Formula  Space group  System  lab value  Method  Remark  Result
InGaPAs  P3m1  +1% biaxial strain in the (0001) plane  -  GGA-PBE  -  energy relative to the unstrained cell 1.890 meV/atom; mean in-plane stress, positive in tension 1.256 GPa
InBNP  R3m  -  -  PET-OMat-S (machine-learned potential)  without LO-TO splitting  highest zone-center phonon 947 cm⁻¹
ZrNF  P42/mmc  -  -  GGA-PBEsol  -  volume 11 Å³ per atom
Zr3HfS8  P-4m2  -  -  GFN1-xTB (tight binding)  -  volume 21 Å³ per atom
GaIn2P3  P3m1  constrained to the In2GaAs3 lattice  -  GGA-PBE  -  mean distance to the nearest neighbour 2.577 Å; mean distance from the P site to its 4 nearest neighbours 2.621 Å
GaInSe2  R3m  +1.5% uniaxial strain parallel to [1-100]  -  r2SCAN+D3(BJ)  -  theoretical band gap 0.8 eV
Ta5CAs4  R-3m  at 3 GPa  -  GGA-PBE  -  volume 16 Å³ per atom
trigonal Te  P3121  +3% shear strain between [1-100] and [0001]  unstrained Te (P3121): band gap = 0.33 eV  LDA  doubtful: the gap is so narrow that the bands may be crossed or inverted  theoretical smallest direct gap 0.033 eV
SnTi2Ba3O9  Pmm2  +3% uniaxial strain parallel to [010]  -  GGA-PBEsol  -  volume 13 Å³ per atom
BiSb3SeTe5  Cm  -  -  MACE-MPA-0+D3(BJ) (machine-learned potential)  -  volume 31 Å³ per atom
Sn2Co3S2  R-3m  ferromagnetic  Sn2Co3S2 (R-3m): a = 5.37, c = 13.193 Å (295 K, powder neutron diffraction); Sn2Co3S2 (rhombohedral, R-3m): density = 7.23 g/cm³ (calculated from lattice parameters)  GGA-PBEsol  -  lattice constant a 5.290 Å; lattice constant c 12.98 Å; density 7.574 g/cm³; mean distance to the nearest neighbour 2.282 Å
Au  -  -  shear modulus = 28.2 GPa (polycrystal), Young's modulus = 78 GPa (293 K), C11 = 186 GPa (single crystal, 298 K, adiabatic), C12 = 157 GPa (fcc, single crystal, 298 K), C44 = 42 GPa (fcc)  EAM (force field)  -  shear modulus (Hill average) 27.54 GPa; Young's modulus (Hill average) 78.31 GPa; elastic constant C11 186.5 GPa; elastic constant C12 157.5 GPa; elastic constant C44 42.21 GPa
cubic TiSrO3  Pm-3m  constrained to the BaTiO3 lattice  TiSrO3 (Pm-3m): electron mass = 1.5 mₑ (a cyclotron mass, at a low temperature, by quantum oscillations, on electron-doped single crystals)  GGA-PBE  -  electron effective mass 0.62 electron masses
BiSbO4  P21/c  ε_biax = -1.5% in the (001) plane  -  GLLB-SC  -  theoretical smallest direct gap 2.852 eV
SnHfS4  P-3m1  under uniaxial strain of +1% in the [11-20] direction, other dimensions fixed  -  HSE06@PBE  -  theoretical band gap 1.8 eV
Ti2SrBaO6  Cm  ε_biax = +2% in the (001) plane  -  GGA-PBEsol  -  volume 13 Å³ per atom
Ga2InPAs2  Imm2  -  -  r²SCAN  -  bulk modulus 71 GPa
Ag2TiLi  Fm-3m  -  -  GGA-PBEsol  -  density 7.098 g/cm³; mean distance to the nearest neighbour 2.739 Å; lattice constant a 6.326 Å; mean distance from the Ag site to its 8 nearest neighbours 2.739 Å
Sn2C3Si3  R3m  -  -  PET-OMAD-S (machine-learned potential)  without LO-TO splitting  highest zone-center phonon 807 cm⁻¹
Ti2Hf2S7Se  Cm  -  -  r²SCAN  -  volume 22 Å³ per atom
CsRb3H4  Pm-3m  -  -  GGA-PBEsol  -  volume 27 Å³ per atom
NaHZnSiO4  P212121  +2.25% biaxial strain in the (100) plane  -  PBE+D3(BJ)  -  electron effective mass 0.44 electron masses
Ti2HfBaO7  Imma  -  -  r²SCAN  doubtful: the result may have an error that comes from the set-up or the analysis  hole mass (harmonic mean over directions) 0.713 m_e
In6PAs4Sb  R3  -  -  MACE-MPA-0 (machine-learned potential)  without LO-TO splitting  highest zone-center phonon 291 cm⁻¹